Computed values

We ran PBEsol on Nb4W in R-3m, no. 166 and found that its lowest optical phonon frequency at Γ (imaginary shown as negative) is 144.8 1/cm. When HfZrMoCu in F-43m, no. 216 is calculated with LDA, the E_form is -0.11 eV atom⁻¹. We ran HISS+SOC on KRbAl2S4 in Pm, no. 6 and found that its calculated minimum direct band gap is 4.897 eV. When MoO3 in P63, no. 173 (+2.4% biaxial (10-10) strain at constant perpendicular cell length) is calculated with r²SCAN+SOC, the strain energy is 8.414 meV atom⁻¹ and the half-trace of the in-plane stress tensor (compression negative) is 4.305 GPa. We ran r²SCAN on NiAg4Cu2 in I4/mmm and found that its volumetric mass density is 9.308 g/cm^3, its nearest-neighbor distance averaged over all atoms is 2.645 Å, its lattice constant a is 5.610 Å, its unit-cell edge length c is 6.997 Å and its avg. NN distance at the Ag site (10 neighbors) is 2.709 Å. When Si6CSn2Ge3 in C2, no. 5 (-1.6% (001) biaxial strain) is calculated with r²SCAN (remark: without LO-TO splitting), the highest Γ-point phonon frequency is 682 1/cm. We ran PBEsol on CaF2 in Pnma and found that its E_form is -3.91 eV atom⁻¹. Experiment gives CaF2 (fluorite, Fm-3m) a formation enthalpy of -4.2369 eV/atom (298 K). We ran AM05 on NaAlSnTe2Se2 in C2, no. 5 and found that its electron effective mass m* is 0.60 mₑ. When Ca2RuIrGaSi in Pmm2, no. 25 (sheared by +6.75% between the [010] and [100] axes) is calculated with r²SCAN, the lowest optical phonon frequency at Γ (imaginary shown as negative) is 123.1 1/cm. When RuAgBi2O6 in R3, no. 146 is calculated with AM05, the magnetization M is 0.03 μB per atom. When BaZnBO3F in P-6, no. 174 is calculated with r²SCAN+D3(BJ)-ATM, the calculated bandgap is 4.28 eV. Measurements on it find an optical gap of 5.56 eV (UV cut-off). We ran HSE06 on In3Sn2GeSb3 in R3, no. 146 and found that its density of states within about 0.4 eV of the Fermi energy is 0.321 states/eV per atom, its highest Gamma-point phonon wavenumber of the calculated cell is 154.9 1/cm and its InSnSb–InGeSb mixing energy (P3m1 endmembers as reference) is 7.085 meV atom⁻¹. When CsAgC2 in P4/mmm, no. 123 is calculated with SevenNet-l3i5 (machine-learned potential), the single-crystal elastic constant C44 is 3.64 GPa and the ν_VRH is 0.287. When CaLaPTe in R3m is calculated with PBEsol, the E_form is -1.55 eV atom⁻¹. We ran MACE-MPA-0 (machine-learned potential) on VZrCN in P4/nmm and found that its average volume per atom is 11.0 Å^3/atom. We ran HSE06 on AuZn2Ga in R3m, no. 160 and found that its E_form is -0.08 eV atom⁻¹. We ran r²SCAN+SOC on ordered Rb0.5Cs0.5Br in R-3m, no. 166 and found that its calculated bandgap is 4.72 eV. When B2 VRu is calculated with SCAN+rVV10, the average volume per atom is 13.1 Å^3/atom. Measurements on it find a volume of 13.37 Å³/atom (diffraction). When K2GaO2F in P-3m1, no. 164 is calculated with PBEsol (remark: without LO-TO splitting), the highest Γ-point phonon frequency is 517 1/cm. We ran SevenNet-l3i5 (machine-learned potential) on tetragonal MoO2 (sheared by +2.4% between the [110] and [001] axes) and found that its strain energy is 0.509 meV atom⁻¹ and its stress in shear is 0.740 GPa. We ran HSE06 on Zr2Pt2GeSi in R3m and found that its calculated bandgap is 1.66 eV. We ran PET-OMAD-S (machine-learned potential) on GaAl5P5As in Cm (+2% biaxial strain in the (001) plane) and found that its strain energy is 8.294 meV atom⁻¹ and its half-trace of the in-plane stress tensor (compression negative) is 3.139 GPa. We ran HSE06 on InAl5As6 in R3, no. 146 and found that its average volume per atom is 23.7 Å^3/atom. We ran HSE06 on CaPbS2 in R-3m and found that its calculated bandgap is 2.40 eV. We ran QSGW on rhombohedral KNbO3 (+2% (11-20) biaxial strain) and found that its calculated minimum direct band gap is 5.914 eV. We ran PBEsol on ZnInGaSeS2Te in P1 and found that its reciprocal of the direction-averaged inverse hole effective mass is 0.284 mₑ, its Voigt–Reuss–Hill shear modulus is 21.02 GPa, its E_VRH is 53.37 GPa, its highest Gamma-point phonon wavenumber of the calculated cell is 324.8 1/cm, its ZnInGaSe3Te–ZnInGaS3Te mixing energy (P1 endmembers as reference) is 1.783 meV atom⁻¹ and its ν_VRH is 0.270. We ran PBEsol on ordered Ge2.5Si0.5N4 in F-43m, no. 216 (+1.5% (111) biaxial strain) and found that its strain energy is 8.138 meV atom⁻¹ and its half-trace of the in-plane stress tensor (compression negative) is 8.721 GPa. When Ag9Au in P4/mmm, no. 123 is calculated with PET-OMat-S (machine-learned potential), the average volume per atom is 17.9 Å^3/atom. When MgAgGaSe2S in P1, no. 1 is calculated with PBEsol, the B_0 is 57 GPa. When Ge3S3Se2Te in P3m1, no. 156 is calculated with HSEsol+SOC, the density of states within about 0.2 eV of the Fermi energy is 0.243 states/eV per atom. When Cs2MoOCl5 in I4mm, no. 107 is calculated with HSE06, the average volume per atom is 31.8 Å^3/atom. When Pd2InCu3 in P4/mmm, no. 123 (lattice parameters set to Pd2AgCu3 values) is calculated with HISS, the calculated bandgap is 0.00 eV.